First-principles data

## Br3 Cl3 Ir2 (No. 6), Se-for-Cl substitution (SeCl) (site 6 of 6), 1 in 12
PBE+D3(BJ) results
unit-cell parameter a: 6.194 angstrom
length of lattice vector b: 6.345 angstrom
c-axis lattice parameter: 10.73 angstrom
doped-site bond distance d_avg, averaged over the 2 nearest neighbours: 2.385 angstrom
relative change in mean atomic volume: -0.006 %

## Br1 Ca2 N1 (No. 166), (11-20) facet, 5.5 Å film
SevenNet-l3i5 (machine-learned potential) results
surface energy per unit area: 0.74 J/m²

## Pt2TeSe3 (P2/m)
rev-vdW-DF2 results
DOS near E_F (about ±0.4 eV): 0.297 states/eV per atom

## InGaN2 (R-3m), (11-20) surface, 9.4 Å film
r2SCAN meta-GGA results
ionisation energy: 4.81 eV

## spinel MgRh2O4 (Fd-3m), Au substituting for Mg, 1 in 8
DFT (PBE) results
energy of substitution: 5.91 eV

## N4 Nb3 Ta1 (No. 42), B-for-N substitution (BN) (next to 4 Nb and 2 Ta), 12.5% B
DFT (PBEsol) results
unit-cell parameter a: 5.713 angstrom
length of lattice vector b: 5.917 angstrom
c-axis lattice parameter: 10.24 angstrom
doped-site bond distance d_avg, averaged over the 6 nearest neighbours: 2.234 angstrom
relative change in mean atomic volume: 1.761 %

## S6 Se1 Sn4 Te1 (No. 160)
PET-OMAD-S+D3(BJ) (machine-learned potential) results
aggregate shear-wave velocity V_S: 2.269 km/s
Debye temperature (elastic): 262.9 K

## Al2 Cu1 Ru1 (No. 123)
DFT (PBE) results
Fermi-level density of states: 0.304 states/eV per atom
average band velocity magnitude at E_F: 6.619 10⁵ m/s

## SnSi2Ge3 (P3m1), Al substituting for Sn, 1 in 4
DFT (PBE) results
remark: doubtful
energy of substitution: -0.34 eV

## Ge5SiP6 (Cm), sheet, 2 layers
MACE-MPA-0+D3(BJ) (machine-learned potential) results
cleaving energy: 0.57 J/m²

## Sb2 Se3 (No. 62), 2D slab, 2 layers
DFT-LDA results
ionisation energy: 5.11 eV
experiment: Sb2 Se3 (orthorhombic, Pbnm setting, Pnma): ionisation energy 5.13 eV ((100) face, XPS valence band edge and secondary electron cut-off)

## beta-CoAl, Ru-for-Co substitution (RuCo), 12.5% Ru
DFT (PBE) results
unit-cell parameter a: 2.876 angstrom
doped-site bond distance d_avg, averaged over the 8 nearest neighbours: 2.508 angstrom
relative change in mean atomic volume: 2.553 %